dioptase (CuSiO3·H2O) was studied in LAK, where its elastic constant C33 equals 176 GPa, its elastic constant C44 equals 44.8 GPa and its elastic constant C66 equals 39.9 GPa. Within r2SCANh, wolframite indium orthoniobate is found to have an elastic constant C33 of 307 GPa, an elastic constant C44 of 72.7 GPa and an elastic constant C66 of 62.4 GPa. Within SCAN, wurtzite indium mononitride is found to have an elastic constant C33 of 230 GPa, an elastic constant C44 of 51.0 GPa and an elastic constant C66 of 57.5 GPa. In experiments on InN (P63mc), the C33 is 265 GPa (film, grazing-incidence inelastic x-ray scattering), the C44 is 55 GPa (film, grazing-incidence inelastic x-ray scattering) and the C66 is 58 GPa (film, grazing-incidence inelastic x-ray scattering). hexagonal close-packed yttrium was studied in r2SCAN, where its elastic constant C33 equals 83.9 GPa and its elastic constant C44 equals 27.3 GPa. When it is measured, the C33 is 76.9 GPa (295 K, measured values compiled by Hearmon) and the C44 is 24.3 GPa (hcp, 300 K). filled skutterudite CeOs4P12 was studied in PBEsol, where its elastic constant C33 equals 364 GPa, its elastic constant C44 equals 121 GPa and its elastic constant C66 equals 121 GPa. Within r2SCAN+rVV10, Cs2AgBiCl6 double perovskite (Fm-3m) is found to have an elastic constant C33 of 54.1 GPa, an elastic constant C44 of 9.3 GPa and an elastic constant C66 of 9.3 GPa. Experimentally, it has a C44 of 8.55 GPa (single crystal, 293 K, Brillouin light scattering). Within PBE+U, niobium iron antimonide half-Heusler is found to have an elastic constant C33 of 316 GPa, an elastic constant C44 of 67.3 GPa and an elastic constant C66 of 67.3 GPa. Within r2SCAN, V6O13 (hexavanadium tridecaoxide) (C2/m) is found to have an elastic constant C33 of 270 GPa, an elastic constant C44 of 63.9 GPa and an elastic constant C66 of 55.6 GPa.